## ordered HgS$_{0.5}$Se$_{0.25}$Te$_{0.25}$ (P$\bar{4}$m2, tetragonal)
r²SCAN results
volume per atom: 29.1 A^3/atom

## LuCuS$_{2}$ (R$\bar{3}$m, rhombohedral)
r²SCAN results
volume per atom: 18.3 A^3/atom
experiment: LuCuS2 (Pnma): volume = 20.06 Å³/atom (diffraction)

## Sc2InAlN4 (Cmmm)
GGA-PBEsol results
volume per atom: 10.8 A^3/atom

## 2H-niobium disulfide
GFN1-xTB (tight binding) results
remark: doubtful: it relaxed to a cell whose proportions differ from the given one's by over 8%
volume per atom: 15.6 A^3/atom

## CuBa$_{2}$O$_{3}$ (Immm, orthorhombic), under uniaxial strain of +0.5% in the [001] direction
r2SCAN+rVV10 results
volume per atom: 16.8 A^3/atom

## Pt$_{4}$P$_{3}$N$_{5}$ (R3, rhombohedral)
GGA-PBEsol results
volume per atom: 11.5 A^3/atom

## Cu$_{2}$AuPtPd (Cm, monoclinic)
HSE results
volume per atom: 14.4 A^3/atom

## B8 barium oxide, under uniaxial strain of +1.2% in the [1$\bar{1}$00] direction
SG4 results
volume per atom: 19.9 A^3/atom

## InMnGaF6 (P312), -1.5% biaxial strain in the (0001) plane
HSE results
volume per atom: 16.9 A^3/atom

## NbBiBa$_{2}$O$_{6}$ (C2/m, monoclinic), under uniaxial strain of +1.6% in the [001] direction
GGA-PBEsol results
volume per atom: 15.6 A^3/atom

## Rb2LuGaBr5Cl (P1)
HSE results
volume per atom: 36.5 A^3/atom

## Tl$_{2}$BaTe$_{4}$ (Cccm, orthorhombic)
GGA-PBEsol results
volume per atom: 37.2 A^3/atom